At the r2SCAN level, BaFe2Si2 (I4/mmm) shows an E_form of -0.22 eV/atom.
At the r2SCAN+rVV10 level, the (111) face of GaSb15Br48 (Cm) shows a specific surface energy of 0.16 J m⁻².
According to r2SCAN+U+rVV10, Ca2MnF6 (I4/mmm) has a shear modulus μ of 32 GPa and a Young's modulus E of 87 GPa.
According to optB86b-vdW, Sb2S (Pmmn) has a magnetic moment per atom of 0.00 μ_B/atom.
At the r2SCAN level, Nb16CoRu8B16 (P1) (no spin) shows a volume of 11.9 Å^3/atom.
At the HSE06 level, Sr2CeNb2N6 (I4/mmm) shows a magnetic moment per atom of 0.00 μ_B/atom.
According to r2SCAN, the (012) face of Y3Cu11 (Immm) has a specific surface energy of 1.40 J m⁻².
Experiment gives MnNb4S8 (P63/mmc) a volume of 18.39 Å³/atom (diffraction). According to r2SCAN, MnNb4S8 (P63/mmc) has a volume of 18.8 Å^3/atom.
At the r2SCAN level, the (001) surface of Fe8Al (I4/mmm) shows a work function of 3.82 eV.
At the r2SCAN level, Mn5Al (Cmmm) shows a calculated density of 6.05 g cm⁻³, a formation energy ΔEcp relative to the most competing phases of 24 meV per atom, a cohesive energy Ec of 3.39 eV/atom and a DOS at the Fermi level of 0.63 per eV per atom.
According to HSE06, MgV2O6 (Pnma) has a calculated bandgap energy of 3.48 eV.
According to r2SCAN, TaCo6Al5 (Cmmm) has a shear modulus μ of 118 GPa and a Young's modulus E of 292 GPa.
According to r2SCAN+U with 3 eV on V, the (001) face of Ba2V3O9 (P21) (on: anion, u: V 3) has an energy of adsorption Ead of H bound to an anion of -1.22 eV.
At the r2SCAN+rVV10, against HSE06's band edges level, the point defect Sb_Te in Zn5Te4Se (P3m1) shows a classical capture barrier height in the configuration coordinate diagram of 0.18 eV and an acceptor-related photoluminescence band maximum ħω_max of 0.47 eV.
At the r2SCAN level, the (111) face of Cu3Au-type PtCu3 shows a r²SCAN ΔE_ads(F) of -0.375 eV.
According to r2SCAN for the defects, against the other code's G0W0 band edges, akimotoite (MgSiO3) has a p-type pinning energy E_pin(p) − E_VBM(G₀W₀) of 2.36 eV and a depth of the n-type pinning level below the G₀W₀ quasiparticle CBM of 3.19 eV.
According to r2SCAN, AlZr31N32 (Pm-3m) has an E_form of -1.90 eV/atom.
According to r2SCAN, SrNi4P3 (P4/mmm) has a calculated density of 5.76 g cm⁻³, a formation energy ΔEcp relative to the most competing phases of 38 meV per atom, a cohesive energy Ec of 4.55 eV/atom and a DOS at the Fermi level of 0.60 per eV per atom.
According to the study of a defect (r2SCAN, against HSE06's band edges), Bi on S's site in Ag2Ga2SeS3 (C2) has a defect formation enthalpy at mid-gap EF under the growth conditions most favourable to the defect of 1.76 eV and a formation energy of the defect on its preferred site (Fermi level at midgap, most favourable chemical potentials) of 1.74 eV.
According to r2SCAN+rVV10, the (001) surface of RbSrNb2O6 (P4/mmm) has a specific surface energy of 1.29 J m⁻².
At the r2SCAN+U+rVV10 level, MnSn2I6 (P-31m) shows a bulk modulus of 16 GPa.
At the r2SCAN level, K2Ta4O11 (R-3c) shows a volume of 12.4 Å^3/atom.
At the r2SCAN level, the (041) surface of Tb2Ni2Al (Cmmm) (no spin) shows a specific surface energy of 1.32 J m⁻².
According to HSE06, ScInS2 (R-3m) has a volume of 22.8 Å^3/atom.
At the HSE06 level, Ag2CdSiSe2S2 (Pc) shows a calculated bandgap energy of 2.09 eV.
According to r2SCAN+rVV10, MgZnSe2 (P-4m2) has a volume of 24.2 Å^3/atom.
At the PBEsol level, the (021) surface of LaAgSi2 (Cmcm) shows a specific surface energy of 1.19 J m⁻².
According to r2SCAN, La4Zn3O9 (Pnma) has a bulk modulus of 107 GPa.
In the lab, CaTiO3 (orthorhombic perovskite, Pnma) shows a smallest direct gap of 3.5 eV (Gamma-Gamma, approximate). At the HSE06 level, CaTiO3 (R-3) shows a calculated direct band gap of 5.44 eV.
At the OFR2 level, NiRh2 (Immm) shows a calculated density of 11.63 g cm⁻³ and a DOS at the Fermi level of 1.62 per eV per atom.
At the an optimally tuned hybrid (PBE-based) level, CuCd3AlTe5 (C2221) shows a tuned amount of Fock exchange in the short range of 36.7 % and a spatial spread of the Wannier orbital on which the hybrid functional is tuned of 3.58 Å².
According to r2SCAN, the (112) face of HfTiRe (Imma) has a work function of 3.76 eV.